Simulation summary

Crystal & Symmetry & Method & Remark & Result & expt. \\
\hline
beryllium chloride & #225 & PET-OMAD-S+D3(BJ) (machine-learned potential) & - & volume 16.7 Å³/atom & BeCl2 (Ibam): volume 22.58 Å³/atom (diffraction) \\
Al$_3$Sb & #139 & PBEsol & doubtful: differences from other cells or methods may come from unequal k-meshes, smearings or other settings; without LO-TO splitting & top optical phonon 218 cm-1 & - \\